DFT results

Task: estimate the r2SCAN meta-GGA result for InZnON in Pca2_1.
Answer: pressure coefficient of the highest-frequency mode 5.2 cm-1/GPa, Grueneisen coefficient of the highest-lying vibrational mode 1.19, min. Grüneisen γ (modes ≥ 50 cm-1) -1.3 and bulk modulus 137 GPa

Task: estimate the r2SCAN+rVV10 result for Ga2AgAsSe2 in I-4m2.
Answer: pressure coefficient of the highest-frequency mode 4.5 cm-1/GPa, Grueneisen coefficient of the highest-lying vibrational mode 1.06, min. Grüneisen γ (modes ≥ 50 cm-1) -0.8 and bulk modulus 65 GPa

Q: What does r2SCAN+rVV10 give for La3TiSb5 in P63/mcm?
A: The pressure coefficient of the highest-frequency mode is 5.1 cm-1/GPa, the Grueneisen coefficient of the highest-lying vibrational mode is 1.47, the min. Grüneisen γ (modes ≥ 50 cm-1) is 0.6 and the bulk modulus is 65 GPa.

Q: What does r2SCAN meta-GGA give for NaMgH3 (sodium magnesium hydride) in Pnma?
A: The pressure coefficient of the highest-frequency mode is 31.3 cm-1/GPa, the Grueneisen coefficient of the highest-lying vibrational mode is 0.85, the min. Grüneisen γ (modes ≥ 50 cm-1) is 0.39 and the bulk modulus is 41 GPa.

Q: What does r2SCAN meta-GGA give for Mn3Si in Fm-3m?
A: The pressure coefficient of the highest-frequency mode is 3.3 cm-1/GPa, the Grueneisen coefficient of the highest-lying vibrational mode is 1.87, the min. Grüneisen γ (modes ≥ 50 cm-1) is 1.44 and the bulk modulus is 197 GPa.

Q: What does r2SCAN meta-GGA give for SnCu3 in P6_3/mmc?
A: The pressure coefficient of the highest-frequency mode is 3.8 cm-1/GPa, the Grueneisen coefficient of the highest-lying vibrational mode is 2.11, the min. Grüneisen γ (modes ≥ 50 cm-1) is 1.4 and the bulk modulus is 123 GPa.
Experimentally, SnCu3 (Pmmn) has a bulk modulus of 113.8 GPa (ultrasonic pulse-echo).

Q: What does r2SCAN meta-GGA give for In2Sr in P6_3/mmc?
A: The pressure coefficient of the highest-frequency mode is 5.6 cm-1/GPa, the Grueneisen coefficient of the highest-lying vibrational mode is 1.40, the min. Grüneisen γ (modes ≥ 50 cm-1) is 0.9 and the bulk modulus is 38 GPa.

Q: What does r2SCAN+rVV10 give for TmTlTe2 in R-3m?
A: The pressure coefficient of the highest-frequency mode is 3.9 cm-1/GPa, the Grueneisen coefficient of the highest-lying vibrational mode is 1.00, the min. Grüneisen γ (modes ≥ 50 cm-1) is 1.0 and the bulk modulus is 37 GPa.

Task: estimate the r2SCAN meta-GGA result for IrLa6O12 in R-3.
Answer: pressure coefficient of the highest-frequency mode 5.1 cm-1/GPa, Grueneisen coefficient of the highest-lying vibrational mode 0.99, min. Grüneisen γ (modes ≥ 50 cm-1) 0.56 and bulk modulus 130 GPa

Task: estimate the r2SCAN meta-GGA result for CrB in Cmcm.
Answer: pressure coefficient of the highest-frequency mode 4.0 cm-1/GPa, Grueneisen coefficient of the highest-lying vibrational mode 1.37 and bulk modulus 282 GPa
Experiment gives it a bulk modulus of 269 GPa (powder, X-ray diffraction under hydrostatic compression).

Task: estimate the r2SCAN meta-GGA result for Ni2Ge (dinickel germanide) in Pnma.
Answer: pressure coefficient of the highest-frequency mode 3.2 cm-1/GPa, Grueneisen coefficient of the highest-lying vibrational mode 1.96, min. Grüneisen γ (modes ≥ 50 cm-1) 0.8 and bulk modulus 179 GPa

Q: What does r2SCAN meta-GGA give for MgSm2Ge2 in P4/mbm?
A: The pressure coefficient of the highest-frequency mode is 4.1 cm-1/GPa, the Grueneisen coefficient of the highest-lying vibrational mode is 1.30, the min. Grüneisen γ (modes ≥ 50 cm-1) is 0.8 and the bulk modulus is 74 GPa.